First-principles data

1. monoclinic La2Si2O7 [C2/m]: r²SCAN density 4.58 g/cm³, decomposition energy (negative if stable) 62 meV/atom, cohesive energy 6.80 eV per atom [experiment: La2Si2O7 (type G (pseudo-orthorhombic, P21/n), P21/c): density 4.61 g/cm³ (powder, 293 K, pycnometer)]
2. cubic Al5Se8 [F-43m], gap: HSE06, wavelength: 193, period: 100, width: 30, height: 300: r²SCAN+rVV10, with independent particles film refractive index at 193 nm 2.57, optical constant k of the film at 193 nm 2.31
3. ScAlCO [R-3m], temperature: 300: Boltzmann equation in r²SCAN r2SCAN BTE lattice thermal conductivity at 300 K, averaged over x, y and z 17.14 W/(m K), minimum principal component of κph(300 K) from the BTE at the r²SCAN level 16.80 W/(m K), ratio of κL in the most conductive direction to that in the least conductive at 300 K (Boltzmann transport, r²SCAN) 1.03, average relative linewidth ⟨Γ/ω⟩ at 300 K from the r2SCAN phonon Boltzmann equation 1.76 %, coherence fraction κC/(κP + κC) at 300 K from r2SCAN BTE calculations 1.80 %
4. orthorhombic Hf2Sn (101) surface [Pnma]: r²SCAN WF 4.2 eV
5. cubic BaHg [Pm-3m]: the bands' velocities (r²SCAN, with PBEsol's spin-orbit correction) plasma frequency ωp (r²SCAN, with any spin-orbit correction) 4.54 eV
6. tetragonal Al2TeSe2 [I4_1md]: r²SCAN+rVV10 V/N 28 Å3/atom
7. monoclinic Al4GeO8 [C2/m]: HSE calculated bandgap 6.0 eV
8. chalcopyrite BeGeAs2: HSEsol high-frequency relative permittivity 10.56, frequency of the lowest Γ-point optical mode 105 cm-1, ω_max(Γ) with LO–TO splitting 569 cm-1
9. monoclinic Ho2C2Te [C2/m]: HSE formation energy -0.8 eV per atom
10. tetragonal K2CdIn7 [P-4m2]: anisotropic Eliashberg theory in r²SCAN anisotropic Migdal–Eliashberg critical temperature Tc calculated with r²SCAN 0.5 K
11. orthorhombic Ti3GeO8 [C222]: r²SCANh static dielectric constant 26
12. hexagonal GaTaN2 [P6_3/mmc]: r²SCAN formation energy -0.7 eV per atom
13. SnIrSe [P21/c]: r²SCAN density 10.59 g/cm³, decomposition energy (negative if stable) 11 meV/atom, cohesive energy 4.76 eV per atom
14. orthorhombic MnPd3Ge2 (120) surface [Pmc2_1]: r²SCAN WF 4.5 eV
15. hexagonal Mg2Sn3O8 [P6_3mc]: r²SCANh calculated bandgap 3.9 eV
16. CdHfO3 [R-3], temperature: 300: Boltzmann equation in the hybrid HSE06 orientationally averaged κph at T = 300 K from the BTE with HSE06 force constants 6.10 W/(m K), lowest directional lattice thermal conductivity at 300 K from the Boltzmann transport equation with HSE06 5.03 W/(m K), lattice thermal conductivity anisotropy ratio κ_max/κ_min at 300 K (BTE, HSE06) 1.32, average phonon linewidth as a percentage of frequency at 300 K from a BTE calculation at the HSE06 level 2.41 %, relative coherence contribution to the lattice thermal conductivity at 300 K (BTE, HSE06) 4.62 %
17. tetragonal NaZnP [P4/nmm]: r²SCAN magnetization M 0.0 μB per atom
18. Ni2Bi3 [P63/mmc]: r²SCAN V/N 23 Å3/atom
19. cubic MoOs3 [Pm-3m]: r²SCAN bulk elastic modulus 381 GPa
20. trigonal Mg3Ta6O11 [P-3m1]: r²SCAN electronic dielectric permittivity εel (r2SCAN meta-GGA) 6.29
21. Sr2Au3Sb [Imm2]: r²SCAN density 9.15 g/cm³, decomposition energy (negative if stable) 39 meV/atom, cohesive energy 3.58 eV per atom, total DOS at the Fermi energy 0.21 per eV per atom
22. cubic CaCu3Sn4O12 [Im-3], start: r²SCAN: spin-polarised G₀W₀@r²SCAN energy of the lowest unoccupied d state above the CBM (G0W0 from r2SCAN) 0.67 eV
23. cubic BaSnO3: r²SCAN+rVV10 shear modulus 106 GPa, E 261 GPa [experiment: shear modulus 99.9 GPa (polycrystal, 95% dense, ultrasonic pulse-echo), Young's modulus 244 GPa (cubic, ceramic, 298 K, about 95% dense)]
24. Ac5GeTe4 [I4/m]: r²SCAN+rVV10 width of the transparency window above the lowest plasmon 0.00 eV, hyperbolic bandwidth 0.00 eV, CIELAB chroma 8, CIELAB lightness 52.7, redness (a*) 6, CIELAB b* -5